1. Ru3Zn2Si (Cmmm): r2SCAN+rVV10 average volume per atom 12.9 Å^3/atom
2. ordered HfBr2.5Cl0.5 (Amm2): rVV10 average volume per atom 29.4 Å^3/atom
3. Cs2Na2SeTe (P4mm): PET-OMat-S (machine-learned potential) average volume per atom 38.2 Å^3/atom
4. In2STe2 (I4_1md): r2SCAN+D3(BJ) average volume per atom 39.9 Å^3/atom
5. Ti2Pt2Au2InAl (P-4m2): vdW-DF2 average volume per atom 18.5 Å^3/atom
6. intermetallic CaSn4 (I4/mmm): LAK average volume per atom 32.5 Å^3/atom
7. RbSi (rubidium silicide) (P3m1): vdW-DF-cx average volume per atom 35.5 Å^3/atom; vs observed: RbSi (P-43n): volume = 34.66 Å³/atom (293 K, diffraction)
8. vacancy-ordered double perovskite Rb2TiBr6: PBEsol average volume per atom 31.3 Å^3/atom
9. Sn2GePb5 (Pm): HISS average volume per atom 36.6 Å^3/atom
10. BeCdSn2As4 (I-4): PET-OMAD-S (machine-learned potential) average volume per atom 24.8 Å^3/atom
11. BeCN2 (I-4m2): TPSS average volume per atom 9.6 Å^3/atom
12. Na2LaBiTe4 (sodium lanthanum bismuth telluride) (P2/m): PET-OMat-S (machine-learned potential) average volume per atom 34.5 Å^3/atom